ScZnGaAl (space group Pmmm) was studied in r²SCAN, where its shear modulus equals 72.4 GPa, its Young's modulus equals 172 GPa, its Poisson ratio equals 0.19, its density equals 5.19 g/cm³, its hydrostatic bulk modulus equals 91.2 GPa and its universal anisotropy index equals 0.03. Na2FeCl4 (space group Pbam) was studied in r2SCAN+U, where its shear modulus equals 14.5 GPa, its Young's modulus equals 37.8 GPa, its Poisson ratio equals 0.30, its density equals 2.63 g/cm³, its hydrostatic bulk modulus equals 31.1 GPa and its universal anisotropy index equals 0.34. Y3Pt12Sb (space group P4/mmm) was studied in r²SCAN, where its shear modulus equals 66.4 GPa, its Young's modulus equals 179 GPa, its Poisson ratio equals 0.35, its density equals 16.6 g/cm³, its hydrostatic bulk modulus equals 192 GPa and its universal anisotropy index equals 0.38. Within r2SCAN+U, AgMnAuO4 (space group Imma) is found to have a shear modulus of 30.0 GPa, a Young's modulus of 83.6 GPa, a Poisson ratio of 0.39, a density of 7.97 g/cm³, a hydrostatic bulk modulus of 127 GPa and a universal anisotropy index of 2.6. Measurements on CdTe (4-coordinated) find a bulk modulus of 42 GPa. Measurements on CdTe (F-43m) find a shear modulus of 14 GPa (polycrystal, 298 K) and a Young's modulus of 38.4 GPa. Measurements on CdTe (zincblende, F-43m) find a Poisson's ratio of 0.41 and a density of 5.854 g/cm³. Within r2SCAN+rVV10, CdTe (space group Pnma) is found to have a shear modulus of 12.2 GPa, a Young's modulus of 29.8 GPa, a Poisson ratio of 0.22, a density of 6.04 g/cm³, a hydrostatic bulk modulus of 15.8 GPa and a universal anisotropy index of 0.96. Within r²SCAN, Ag4SiO4 (space group P42/n) is found to have a shear modulus of 12.1 GPa, a Young's modulus of 34.3 GPa, a Poisson ratio of 0.42, a density of 6.65 g/cm³, a hydrostatic bulk modulus of 66.1 GPa and a universal anisotropy index of 1.6. Within r²SCAN, CrRh8 (space group I4/mmm) is found to have a shear modulus of 153 GPa, a Young's modulus of 383 GPa, a Poisson ratio of 0.25, a density of 11.8 g/cm³, a hydrostatic bulk modulus of 251 GPa and a universal anisotropy index of 0.35. Within r2SCAN+rVV10, Ca2ZnSbAs (space group P21/m) is found to have a shear modulus of 16.3 GPa, a Young's modulus of 42.7 GPa, a Poisson ratio of 0.31, a density of 4.17 g/cm³, a hydrostatic bulk modulus of 33.9 GPa and a universal anisotropy index of 6.5. Within r²SCAN, Y2NiRh3 (space group R-3m) is found to have a shear modulus of 57.3 GPa, a Young's modulus of 153 GPa, a Poisson ratio of 0.34, a density of 8.92 g/cm³, a hydrostatic bulk modulus of 157 GPa and a universal anisotropy index of 0.36. NbMnPt6 (space group P4/mmm) was studied in r²SCAN, where its shear modulus equals 101 GPa, its Young's modulus equals 266 GPa, its Poisson ratio equals 0.32, its density equals 17.8 g/cm³, its hydrostatic bulk modulus equals 245 GPa and its universal anisotropy index equals 0.38. CaV2(PO4)3 (space group C2) was studied in r2SCAN+U, where its shear modulus equals 56.6 GPa, its Young's modulus equals 150 GPa, its Poisson ratio equals 0.32, its density equals 3.12 g/cm³, its hydrostatic bulk modulus equals 140 GPa and its universal anisotropy index equals 0.07. Within r²SCAN, CuNb(PO4)2 (space group P21/m) is found to have a shear modulus of 31.2 GPa, a Young's modulus of 74.2 GPa, a Poisson ratio of 0.19, a density of 3.84 g/cm³, a hydrostatic bulk modulus of 39.5 GPa and a universal anisotropy index of 1.4. Within r²SCAN, La2Ag2O2TeSe (space group P4mm) is found to have a shear modulus of 34.4 GPa, a Young's modulus of 88.9 GPa, a Poisson ratio of 0.29, a density of 7.16 g/cm³, a hydrostatic bulk modulus of 68.6 GPa and a universal anisotropy index of 0.33. Pd3Al (space group I4/mcm) was studied in r²SCAN, where its shear modulus equals 49.3 GPa, its Young's modulus equals 135 GPa, its Poisson ratio equals 0.37, its density equals 9.88 g/cm³, its hydrostatic bulk modulus equals 175 GPa and its universal anisotropy index equals 1.2. Sc5Ge2Bi2 (space group Cmce) was studied in r²SCAN, where its shear modulus equals 44.2 GPa, its Young's modulus equals 110 GPa, its Poisson ratio equals 0.25, its density equals 6.38 g/cm³, its hydrostatic bulk modulus equals 72.4 GPa and its universal anisotropy index equals 0.26. Within r2SCAN+U, MnPdTeO6 (space group P-31c) is found to have a shear modulus of 63.1 GPa, a Young's modulus of 163 GPa, a Poisson ratio of 0.29, a density of 6.09 g/cm³, a hydrostatic bulk modulus of 119 GPa and a universal anisotropy index of 0.70. Mo2O3F (space group Cmcm) was studied in r2SCAN+U, where its shear modulus equals 68.3 GPa, its Young's modulus equals 184 GPa, its Poisson ratio equals 0.34, its density equals 5.85 g/cm³, its hydrostatic bulk modulus equals 187 GPa and its universal anisotropy index equals 3.3. K2U2O7 (space group P21/c) was studied in r²SCAN, where its shear modulus equals 36.5 GPa, its Young's modulus equals 92.2 GPa, its Poisson ratio equals 0.26, its density equals 6.00 g/cm³, its hydrostatic bulk modulus equals 56.3 GPa and its universal anisotropy index equals 1.1. Within r²SCAN, LaY2Al9 (space group R-3m) is found to have a shear modulus of 46.3 GPa, a Young's modulus of 117 GPa, a Poisson ratio of 0.26, a density of 3.88 g/cm³, a hydrostatic bulk modulus of 81.6 GPa and a universal anisotropy index of 0.27. Within r²SCAN, GdRuGe (space group Pnma) is found to have a shear modulus of 52.5 GPa, a Young's modulus of 138 GPa, a Poisson ratio of 0.32, a density of 9.67 g/cm³, a hydrostatic bulk modulus of 126 GPa and a universal anisotropy index of 0.28. Within r²SCAN, NbVInC (space group P-3m1) is found to have a shear modulus of 101 GPa, a Young's modulus of 249 GPa, a Poisson ratio of 0.24, a density of 7.67 g/cm³, a hydrostatic bulk modulus of 157 GPa and a universal anisotropy index of 0.09. La3Ag3Au2 (space group P-62m) was studied in r²SCAN, where its shear modulus equals 21.2 GPa, its Young's modulus equals 57.5 GPa, its Poisson ratio equals 0.36, its density equals 9.22 g/cm³, its hydrostatic bulk modulus equals 67.3 GPa and its universal anisotropy index equals 0.11. Sr2CrN3 (space group Cmcm) was studied in r²SCAN, where its shear modulus equals 46.0 GPa, its Young's modulus equals 119 GPa, its Poisson ratio equals 0.30, its density equals 4.58 g/cm³, its hydrostatic bulk modulus equals 97.9 GPa and its universal anisotropy index equals 0.64. Sc3Mg2Ru (space group Cmmm) was studied in r²SCAN, where its shear modulus equals 37.8 GPa, its Young's modulus equals 95.4 GPa, its Poisson ratio equals 0.26, its density equals 3.78 g/cm³, its hydrostatic bulk modulus equals 64.5 GPa and its universal anisotropy index equals 1.1. Measurements on Sm2Sn2O7 (Fd-3m) find a bulk modulus of 194 GPa (polycrystal, ultrasonic resonance). Sm2Sn2O7 (space group Fd-3m) was studied in r²SCAN, where its shear modulus equals 98.7 GPa, its Young's modulus equals 251 GPa, its Poisson ratio equals 0.27, its density equals 7.41 g/cm³, its hydrostatic bulk modulus equals 185 GPa and its universal anisotropy index equals 0.00. Within r²SCAN, Be3(AsO4)2·2H2O (space group C2/c) is found to have a shear modulus of 33.5 GPa, a Young's modulus of 81.1 GPa, a Poisson ratio of 0.21, a density of 3.02 g/cm³, a hydrostatic bulk modulus of 40.8 GPa and a universal anisotropy index of 1.7. Y2Ni7Al12 (space group P-6) was studied in r²SCAN, where its shear modulus equals 56.3 GPa, its Young's modulus equals 147 GPa, its Poisson ratio equals 0.31, its density equals 4.90 g/cm³, its hydrostatic bulk modulus equals 127 GPa and its universal anisotropy index equals 0.67. Within r²SCAN, LuRu3B2 (space group P6/mmm) is found to have a shear modulus of 114 GPa, a Young's modulus of 296 GPa, a Poisson ratio of 0.30, a density of 10.8 g/cm³, a hydrostatic bulk modulus of 244 GPa and a universal anisotropy index of 0.19. As measured, CrSb2 (I4/mcm) has a bulk modulus of 77 GPa (synchrotron powder XRD in a diamond anvil cell). As measured, CrSb2 (loellingite, Pnnm) has a density of 7.25 g/cm³ (80 K). Within r²SCAN, CrSb2 (space group C2/c) is found to have a shear modulus of 25.6 GPa, a Young's modulus of 65.4 GPa, a Poisson ratio of 0.28, a density of 6.42 g/cm³, a hydrostatic bulk modulus of 43.3 GPa and a universal anisotropy index of 1.4. When Fe5Si3 (P63/mcm) is measured, the Young's modulus is 225 GPa (polycrystal, 273 K, flexural resonance), the density is 6.55 g/cm³ (hexagonal) and the bulk modulus is 172 GPa (Synchrotron XRD to 96 GPa). η-Fe5Si3 was studied in r²SCAN, where its shear modulus equals 79.9 GPa, its Young's modulus equals 209 GPa, its Poisson ratio equals 0.31, its density equals 6.61 g/cm³, its hydrostatic bulk modulus equals 180 GPa and its universal anisotropy index equals 0.94. ordered CdGeAs0.5P1.5 (space group C2) was studied in r²SCAN, where its shear modulus equals 36.8 GPa, its Young's modulus equals 93.9 GPa, its Poisson ratio equals 0.28, its density equals 4.83 g/cm³, its hydrostatic bulk modulus equals 70.5 GPa and its universal anisotropy index equals 0.67. SnRuSbO6 (space group P42nm) was studied in r²SCAN, where its shear modulus equals 97.4 GPa, its Young's modulus equals 255 GPa, its Poisson ratio equals 0.31, its density equals 6.99 g/cm³, its hydrostatic bulk modulus equals 220 GPa and its universal anisotropy index equals 2.0.